First-principles data

the Bethe-Salpeter equation for an X-ray absorption spectrum (on r²SCAN's bands) predicts that hexagonal ScAlCO in #186 has a C K-edge XANES first-peak cross section (BSE) of 1.50 Mb. r²SCAN+rVV10 gives triclinic Hg3CrO6 in #2 an incompressibility of 52 GPa. r2SCAN gives the (101) surface of HoRh2P2 in P4/nmm a vacuum work function of 3.31 eV. r2SCAN gives tetragonal Tc3Al2 in #129 a mean atomic volume of 13.9 Å³/atom. vdW-DF-cx gives monoclinic Cd3Se2S in #9 a density of 5.36 g/cm³ and an E_compound − E_competing phases of 2 meV per atom. HSE06 gives rhombohedral InSbTe3 in #160 (remark: without spin-orbit coupling) a computed band gap E_g of 0.15 eV. r2SCAN predicts that spinel zinc chromite has a net spin moment of 0.00 μB/atom. Boltzmann equation in the hybrid HSE06 gives Ca2Al2O5 in Ima2 a coherence (tunnelling) conductivity normalised to total κ_L at 300 K (HSE06 + BTE) of 17.22 %, a lattice thermal conductivity anisotropy ratio κ_max/κ_min at 300 K (BTE, HSE06) of 1.34, a HSE06 Boltzmann-transport lattice thermal conductivity κ_l along the poorest-conducting direction at 300 K of 4.48 W m⁻¹ K⁻¹, a mode-averaged phonon linewidth normalized by frequency at 300 K with the HSE06 hybrid functional of 3.7 % and a directionally averaged HSE06 κ_L at 300 K of 5.25 W m⁻¹ K⁻¹. r2SCAN predicts that orthorhombic Nd2Hg5 in #72 has a formation energy from the elements of -0.49 eV/atom. HSE06 predicts that rhombohedral Sr6CaSn(BO3)6 in #148 has a computed lowest direct bandgap of 5.95 eV, a density of 4.23 g/cm³ and an E_compound − E_competing phases of -2 meV per atom. r2SCAN gives a (001) slab of tetragonal HoFe2B2 in #139 an E_surf of 2.21 J/m2. r2SCAN gives hexagonal HfFe6Ge6 in #191 a max. atomic moment of 2.52 μB, a spontaneous magnetization of 0.00 T, a magnitude of the spin polarization at the Fermi level of 0.00 % and an energy advantage of parallel spin alignment over the best alternative arrangement of -34 meV per magnetic atom. As measured, it has an ordered moment of 1.9 μB (for Fe, powder neutron diffraction at low temperature). a model fitted to full electron-phonon transport (PBEsol, on bands fitted to HSE06's, with spin-orbit coupling) predicts that tetragonal ZnBeTe2 in #115 has a maximum n-type power factor (direction-averaged, from a model fitted to full matrix elements) of 6.6 μW/(cm K²). PBEsol gives orthorhombic Ti2NbSn in #63 a mean atomic volume of 17.5 Å³/atom. a model fitted to full electron-phonon transport (PBEsol, on bands fitted to HSE06's) gives rock-salt CaO in Fm-3m a maximum n-type power factor (direction-averaged, from a model fitted to full matrix elements) of 15 μW/(cm K²). r2SCAN predicts that ZnMnFe4O8 in F-43m has an inverse absorption coefficient α⁻¹ at 30.4 nm from time-dependent density functional theory of 14.5 nm, an inverse absorption coefficient α⁻¹ at 58.4 nm from time-dependent density functional theory of 7.7 nm, a reflectance at a wavelength of 30.4 nm from time-dependent density functional theory of 1.27 % and a reflectance at a wavelength of 58.4 nm from time-dependent density functional theory of 11.4 %. Boltzmann equation in PET-MAD, on a structure that the potential relaxed and DFT didn't predicts that cubic CdF2 (cadmium difluoride) in #225 (temperature: 300) has a relative coherence contribution to the lattice thermal conductivity at 300 K (BTE, machine-learned potential) of 8.83 %, a 4-phonon scattering normalised by total scattering for heat-transporting modes at 300 K (phonon Boltzmann equation, MLFF) of 8.8 %, a κ-weighted median phonon MFP (MLIP, BTE, 300 K) of 3.8 nm, a lattice contribution to the a-axis thermal conductivity at 300 K (MLFF + BTE) of 4.68 W m⁻¹ K⁻¹, a b-axis lattice thermal conductivity at 300 K (machine-learned interatomic potential, phonon BTE) of 4.68 W m⁻¹ K⁻¹ and a lattice thermal conductivity along [001] at 300 K obtained by solving the BTE with MLIP force constants of 4.68 W m⁻¹ K⁻¹. As measured, CdF2 (Fm-3m) has a thermal conductivity of 4.3 W/(m K) (300 K). Boltzmann equation in r²SCAN+rVV10 gives orthorhombic Li2SnSeS2 in #36 a Wigner coherence term as a fraction of the total lattice thermal conductivity at 300 K (r2SCAN, Boltzmann transport) of 2.00 %, a max/min LTC anisotropy at 300 K (DFT-r2SCAN + BTE) of 1.44, a minimum over directions of the lattice thermal conductivity κ_l at 300 K from r2SCAN Boltzmann transport of 4.78 W m⁻¹ K⁻¹, an average phonon linewidth-to-frequency ratio at 300 K from the Boltzmann transport equation with r2SCAN of 1.50 % and a Tr(κ_L)/3 at 300 K from DFT (r2SCAN) and the Boltzmann transport equation of 5.56 W m⁻¹ K⁻¹. r2SCAN gives a (100) slab of tau-boride Hf2Co21B6 an E_surf of 2.72 J/m2. r²SCAN+U gives Co2P3O10 in P-1 an incompressibility of 46 GPa. Meep, on r²SCAN predicts that PdCrO2 in R-3m has a dense L/S contrast of the mask of 98.8 % and a best focus (BF) difference between two pitches on the photomask of 6.3 nm. rev-vdW-DF2 predicts that half-Heusler ScAuSn in F-43m has a density of 8.87 g/cm³ and an E_compound − E_competing phases of -100 meV per atom. r2SCAN gives PbSb2O6-type strontium metaantimonate a r2SCAN-BTE phonon thermal conductivity at 300 K, maximised over all directions of 13.01 W m⁻¹ K⁻¹. r2SCAN gives GaTaO4 in Pnc2 a r2SCAN-BTE phonon thermal conductivity at 300 K, maximised over all directions of 7.58 W m⁻¹ K⁻¹. DD-RSH-CAM with spin-orbit coupling predicts that tetragonal ordered Mg0.6Hg0.4Se in #119 has a computed band gap E_g of 1.89 eV. r2SCAN predicts that monoclinic AlV3O9 in #15 has a net spin moment of 0.00 μB/atom. r2SCAN gives a (111) slab of orthorhombic Zn2TiON2 in #36 an E_surf of 1.47 J/m2. r2SCAN predicts that ScMgNb in P4/nmm has a modulus of rigidity of 35 GPa and a Young modulus of 89 GPa. r²SCAN+U with independent particles and HSE06's gap, where absorption reaches 1 per μm gives triclinic AgCu6VMo5O24 in #1 (gap: HSE06, wavelength: 589, thickness: 30) (remark: by direct transitions alone, 0.03 eV above the indirect gap) an absorption onset (α = 1 μm⁻¹) of 2.45 eV. r²SCAN+DMFT at 600 K with a fixed double counting, paramagnetic, with an assumed rate for phonons predicts that hexagonal CrCoGe in #194 has an electrical resistivity at 600 K from dynamical mean-field theory of 124 μΩ cm and a thermoelectric power calculated within DMFT at 600 K of 6.8 uV/K. r2SCAN predicts that a (211) slab of L21 ErCu2In has a vacuum work function of 3.77 eV. HSE06 gives monoclinic Zn(N3)2 (zinc diazide) in #5 a computed band gap E_g of 5.25 eV.